DFT (r2SCAN) run on Hf2PtNiGe2 (#115), ε_biax = +2% in the (001) plane finished: mean atomic volume = 18.2 Å³ per atom
SCAN run on Ge2Sc2Te5 (P3m1) (remark: doubtful: it includes the strain energy of another functional's geometry) finished: total energy minus that of the P-3m1 configuration in which 29% of pairs are unlike = 2.033 meV per atom
PW91 run on fluorite-type SiO2 (remark: doubtful: it includes the strain energy of another functional's geometry) finished: ΔE relative to P6222 = 1219 meV per atom
PBE+D3(BJ) run on tetragonal BaO2 (#139), ε_biax = +1.6% in the (100) plane finished: mean atomic volume = 17.1 Å³ per atom; vs experiment: unstrained BaO2 (I4/mmm): volume 16.33 Å³/atom (diffraction)
SevenNet-0+D3(BJ) (machine-learned potential) run on Zn2NCl (#156) finished: mean atomic volume = 17.1 Å³ per atom
DFT-PBE run on hexagonal WC (#187), ε_biax = -1% in the (0001) plane (remark: without LO-TO splitting) finished: maximum zone-center phonon frequency (no LO-TO splitting) = 613 cm^-1
DFT-PBEsol run on Ga2O3 (#115) finished: volumetric mass density = 5.528 g/cm^3, average nearest-neighbour interatomic distance = 2.020 angstrom, a = 3.409 angstrom, unit-cell parameter c = 4.845 angstrom, avg. NN distance at the Ga site (6 neighbors) = 2.055 angstrom; vs experiment: Ga2O3 (α, R-3c): density 6.48 g/cm³ (293 K)
PBEsol0 run on wurtzite CuI, uniaxial [0001] strain of +3%, laterally clamped finished: calculated band gap E_g = 2.37 eV; vs experiment: unstrained CuI (F-43m): band gap 3.0 eV (approximate)
PW91 run on Sn4CuAu3 (P-3m1), +2% biaxial strain in the (0001) plane, other dimensions held (remark: doubtful: it includes the strain energy of another functional's geometry) finished: strain energy = 7.632 meV per atom
PBE+D3(BJ) run on In3Cu5O4 (Cm) (remark: doubtful) finished: D(E) averaged from about 0.4 eV below to about 0.4 eV above E_F = 0.198 states/eV per atom
MACE-MPA-0 (machine-learned potential) run on Co4HfNbSi4 (Cmmm), +2.4% biaxial strain in the (010) plane finished: strain energy = 12.31 meV per atom, average of the two in-plane principal stresses (tension taken as positive) = 6.029 GPa
DFT-PBE run on ZrSi5N8 (#82), at the lattice parameters of GeSi5N8 finished: calculated lowest direct band-gap energy E_dir = 3.611 eV